Simulation summary

DFT-PBEsol run on Fe2PtPd (Pmmm) finished: DOS near EF (about ±0.2 eV) = 0.646 states/eV per atom, average electron speed at the Fermi level = 4.466 10⁵ m/s, near-EF spin polarization = -46.59 %, maximum atom-resolved spin moment = 2.942 μ_B
rSCAN run on Zr2TiPdSi4 (Pm), Ga_Si defect (site 2 of 4), with 25% gallium finished: DOS near EF (about ±0.4 eV) = 0.534 states/eV per atom
GLLB-SC run on HfO2, thin (001)-oriented layer, roughly 8 angstroms thick finished: calculated band gap Eg = 6.4 eV
DFT-PBE run on SnSi4C3Ge2 (R3m), (11-20) surface, 3.5 Å film finished: EA = 4.0 eV
DFT-PBE run on LaAg2 (Imma), Cd_Ag defect, 1 out of 16 finished: DOS near EF (about ±0.4 eV) = 0.753 states/eV per atom
SevenNet-0 (machine-learned potential) run on Zn2GaAl3O8 (R-3m) finished: mean atomic volume = 10 A^3/atom
DFT-PBEsol run on LaTiAl4 (P6/mmm), (11-20) surface, 8.9 Å slab finished: DOS near EF (about ±0.2 eV) = 0.656 states/eV per atom
DFT-PBE run on LuAu2In (Fm-3m), Ga_In defect, 1 out of 8 (remark: doubtful) finished: substitution energy E_sub = 0.2 eV
vdW-DF2 run on rhombohedral MoS2, 2D form, layer count 1 finished: reciprocal of the direction-averaged inverse hole effective mass = 2.328 mₑ
DFT-PBEsol run on TaC, thin (110)-oriented layer, roughly 8 angstroms thick finished: cell parameter a = 3.140 Å, unit-cell parameter b = 4.440 Å, mean nearest-neighbour distance = 2.140 Å, thickness between the outermost atoms = 6.301 Å
DFT-PBEsol run on PdNiSi2 (P21/m), (010) surface, 3.4 Å film (remark: doubtful) finished: DOS near EF (about ±0.2 eV) = 0.536 states/eV per atom
DFT-PBEsol run on HfSi3O8 (C2), neutral Si_i defect, supercell size: 24 atoms, reference: pure elements finished: formation enthalpy = 3.1 eV
PBE+D3 run on Ga3AsSb2 (P3m1) (remark: doubtful) finished: DOS near EF (about ±0.2 eV) = 0.031 states/eV per atom
DFT-HSE06 run on Bi2Sb2SeTe5, neutral Te_Bi defect (next to 1 Se and 5 Te) in a sheet, 20 atoms per supercell finished: calculated ε(lowest unoccupied) − ε(highest occupied) = 0.000 eV
PET-MAD-S 1.6 (machine-learned potential) run on B4PN3, 2D form finished: in-plane ⟨Y2D⟩ = 233.8 N/m
vdW-DF2 run on 2H-WTe2, 2D form, layer count 1 finished: calculated band gap Eg = 1.1 eV; vs experiment: WTe2 (1T' monolayer, Pmn21): band gap 0.06 eV (monolayer, film, doped, ARPES)
DFT-PBE run on ZrNbC2 (R-3m), (11-20) surface, 8.1 Å slab finished: DOS near EF (about ±0.2 eV) = 0.299 states/eV per atom
PBE+D3(BJ) run on CdCl2 (R-3m), sheet, 4 layers finished: calculated band gap Eg = 3.6 eV; vs experiment: bulk CdCl2 (R-3m): band gap 6.4 eV (single crystal, near-normal-incidence reflectance)
PBE+D3(BJ) run on 1T-HfSe2, 2D form, number of layers: 5 finished: valence band maximum below the vacuum level = 5.4 eV
MACE-MPA-0 (machine-learned potential) run on C54 TiGe2 (Fddd), (100) surface, 3.7 Å film finished: surface energy = 1.4 J/m²
r2SCAN+SOC run on InSc5N5Sb (P3m1), Zn substituting for Sc (site 5 of 5), 1 in 15 finished: DOS near EF (about ±0.4 eV) = 0.146 states/eV per atom
DFT-r2SCAN run on Na4MgZnSi2O8 (P1) finished: mean atomic volume = 12 A^3/atom
DFT-PBE run on WPBr, sheet finished: cell parameter a = 3.260 Å, mean nearest-neighbour distance = 2.521 Å, thickness between the outermost atoms = 3.442 Å, average distance from W to its 6 nearest neighbors = 2.553 Å
r2SCAN+D3(BJ) run on gamma-GaSe (R3m), sheet, 3 layers finished: reciprocal of the direction-averaged inverse hole effective mass = 4.466 mₑ
PBE+D3(BJ) run on LuCuNI (P3m1), (11-20) surface, 7.4 Å slab finished: calculated direct gap Eg,dir = 1.499 eV
DFT-PBE run on BaHgO2 (R-3m), (11-20) surface, 8.4 Å film finished: valence band maximum below the vacuum level = 4.2 eV
DFT-r2SCAN run on CaAgGe (P-62m), In_Ag defect, with 16.7% indium finished: cell parameter a = 7.145 Å, length of lattice vector c = 4.451 Å, average distance from the dopant site to its 12 nearest neighbors = 3.156 Å, relative change in volume per atom = 1.639 %
RPBE run on anosovite-type Ta3N5, (001) surface, 10.2 Å slab finished: calculated band gap Eg = 1.2 eV
DFT-PBEsol run on CsKBi2O6 (Fm-3m) finished: DOS near EF (about ±0.4 eV) = 0.375 states/eV per atom, isotropic shear modulus μ (Hill approximation) = 69.30 GPa, E_Hill = 167.9 GPa, maximum phonon frequency at Γ (simulation cell) = 567.2 cm-1, VRH Poisson's ratio = 0.212, vL (polycrystal) = 5.100 km/s
PBE+D3(BJ) run on HfSnSe4 (C2/m), 2D form, layer count 1 finished: energy of cleavage = 0.4 J/m²
DFT-PBEsol run on BeMgO2 (P3m1), (11-20) surface, 4.5 Å slab finished: EA = 2.3 eV
DFT-HSE06 run on ScAlSb2 (R3m), (11-20) surface, 6.7 Å slab (remark: doubtful: the cell's symmetry or starting geometry may have kept it from a lower structure) finished: calculated band gap Eg = 0.9 eV